We ran DFT (LDA) on antifluorite Li₂O and found that its cell volume per atom is 7.5 Å³/atom. As measured, it has a volume of 8.22 Å³/atom (diffraction).

When Hg4SeTe3 in I-42m is calculated with DFT-r2SCAN, the cell volume per atom is 33.9 Å³/atom.